How well do first-principles methods describe CeCuAl3 (I4mm)?

### Band gap
| source | value | notes |
|---|---|---|
| r2SCAN | 0.00 eV | calculated |
| experiment | 0 eV | tetragonal BaNiSn3 type, metallic, no gap |